Computed values

Experimentally, BaFe2P2 (I4/mmm) at ambient pressure has a volume of 18.35 Å³/atom (diffraction). Calculations on tetragonal BaFe2P2 (space group I4/mmm, tetragonal) (pressure: 5 GPa) with PET-OMat-S (machine-learned potential) yield an atomic volume of 17.2 Å³ per atom.

With PBE, we obtain for tetragonal RbInZr2O6 (space group I-42m, tetragonal) (pressure: 6 GPa) (remark: without LO-TO splitting) a highest phonon wavenumber at q = 0 (without LO–TO splitting) of 780 cm-1.

Calculations on trigonal ordered ZnS0.5Se0.5 (space group P3m1, trigonal) with Stillinger-Weber (force field) yield an atomic volume of 21.3 Å³ per atom.

Calculations on tetragonal HfTiNb2O8 (space group I-42m, tetragonal) with PBEsol yield an atomic volume of 10.4 Å³ per atom.

With HSE06@PBE, we obtain for orthorhombic ordered Ge0.25Si0.75O2 (space group Cmmm, orthorhombic) (+1.6% isotropic strain within the (001) plane) a calculated direct band gap of 5.723 eV.

Experiment gives BiVO4 (Pbcn) a volume of 13.51 Å³/atom (diffraction). Calculations on orthorhombic BiVO4 (space group Cmmm, orthorhombic) with PBE yield an atomic volume of 13.1 Å³ per atom.

As measured, unstrained RuTe2 (Pa-3) has a highest zone-centre phonon of 247 cm⁻¹ (single crystal, 80 K, far-infrared reflectance peak). Calculations on pyrite-type RuTe2 (+2% isotropic strain within the (001) plane) with PET-OMat-S (machine-learned potential) (remark: without LO-TO splitting) yield a highest phonon wavenumber at q = 0 (without LO–TO splitting) of 213 cm-1.

Calculations on rhombohedral NiAgAl2 (space group R3m, rhombohedral) (biaxially strained by +3% in the (0001) plane, cell otherwise fixed) with PW91 yield an electronic DOS in a window of about ±0.2 eV centered on the Fermi energy of 0.543 states/eV per atom, an avg. Fermi velocity v_F of 5.152 10⁵ m/s and an average in-plane normal stress (+ tensile, − compressive) of 5.918 GPa.